Calculated properties

formula  space group  system  method  remark  result  experiment
Ti3AgTe6  P-31m  -  r2SCAN  -  calculated density 6.13 g/cc; decomposition energy (negative if stable) 35 meV per atom; cohesive energy per atom 3.76 eV atom⁻¹; DOS at E_F 0.51 per eV per atom  -
Ge4Se  Cmcm  -  HSE06  -  calculated bandgap energy 0.0 eV  -
In2Ir3Li3  P-4m2  (112) slab  r2SCAN+rVV10  -  surface energy per unit area 1.5 J m-2  -
Zr3SnO8  P-43m  (110) surface  r2SCAN  -  surface energy per unit area 1.9 J m-2  -
HfMnO3  R-3  (01-12) slab  r2SCAN  on (01−12), next to Hf and O  r2SCAN dissociative adsorption energy of H2 (adjacent fragments) -0.27 eV  -
Ga2Nb3B4  Immm  -  r2SCAN  -  modulus of rigidity 136 GPa; Young's modulus 336 GPa  -
CoNi24Bi15S16  Pm  -  r2SCAN+rVV10  -  volume 18 A^3/atom  -
Nb9Cr3S16  C2/m  -  r2SCAN  -  volume 18 A^3/atom  -
ScBiSiO5  P21/c  -  r2SCAN  -  volume 13 A^3/atom  -
AlFe6Mn  Cmmm  -  r2SCAN  -  maximum on-site magnetic moment 3.77 μB; μ_0M_s 1.23 T; unsigned degree of spin polarisation at E_F 66 %; E(lowest non-FM order) − E(FM) -32 meV per magnetic atom  -
La3Cu3Sb4  I-43d  elements: metals  r2SCAN+rVV10  another defect is cheaper  lowest formation energy of an A_B + B_A antisite defect pair 5.41 eV  -
NbTaHf2C4  P2/m  -  r2SCAN  -  B_0 287 GPa  -
WMg2O5  Cmcm  -  r2SCAN  -  volume 12 A^3/atom  -
Ni34Zn12N11  Cmmm  (010) surface  RPBE  -  COOH adsorption energy (RPBE) -0.59 eV; HCOO adsorption energy (RPBE) -1.05 eV; COOH adsorption energy minus HCOO adsorption energy using the RPBE functional 0.47 eV  -
anti-CdI2-type Ti2O  -  -  r2SCAN  -  volume 12 A^3/atom  -
Mn2O5Te  P-1  -  r2SCAN+U+rVV10  -  volume 13 A^3/atom  -
WTaB2  Pmc21  -  r2SCAN  -  total magnetic moment per atom 0.0 Bohr magnetons per atom  -
HfMgLa2O6  R-3  -  r2SCAN+U  -  calculated bandgap energy 4.8 eV  -
SnLiN  P63mc  -  r2SCAN+rVV10  -  formation enthalpy -0.3 eV atom⁻¹  -
UO5Se  P21/m  -  r2SCAN+rVV10  -  formation enthalpy -2.2 eV atom⁻¹  formation enthalpy = -1520 kJ/mol (298.15 K, National Bureau of Standards evaluation of thermochemical measurements)
alpha-NbO2  I41/a  (100) surface  r2SCAN  -  ΔE_ads of undissociated CH4 at the r²SCAN level -0.22 eV  -
NiZr2N3  P21/m  -  r2SCAN  the magnetic order is undecided  maximum on-site magnetic moment 0.93 μB; μ_0M_s 0.15 T; E(lowest non-FM order) − E(FM) 1 meV per magnetic atom  -
Ta3HfSi2  Fmm2  -  r2SCAN  -  modulus of rigidity 130 GPa; Young's modulus 323 GPa  -
InScO3  Ibca  -  r2SCAN  -  calculated bandgap energy 3.1 eV  -
CsCl-type RuHf  -  (110) slab  r2SCAN  -  work function Φ 4.4 eV  -
BiTa6O30As5  P2  -  r2SCAN+rVV10  -  modulus of rigidity 68 GPa; Young's modulus 162 GPa  -
Nb3TlO8  P21/m  -  r2SCAN+rVV10  -  calculated density 5.36 g/cc; cohesive energy per atom 6.47 eV atom⁻¹  -
CuBeAlSiPN5  C2221  (101) surface  r2SCAN  -  surface energy per unit area 2.3 J m-2  -
ReO6As  P-1  -  HSE06  -  calculated minimum direct band gap 4.38 eV; calculated band-gap energy (incl. SOC) 4.23 eV  -
CuY2O4  Cmce  -  r2SCAN+U  -  calculated bandgap energy 1.4 eV  -
TaNiLaSrO6  Pc  -  r2SCAN+U  -  total magnetic moment per atom 0.0 Bohr magnetons per atom  -
MnP-type PtGe  Pnma  (011) surface  r2SCAN  -  H adsorption energy (r2SCAN) -0.23 eV; S adsorption energy (r2SCAN) -0.28 eV; E_ads(H) − E_ads(S) (r2SCAN) 0.05 eV  -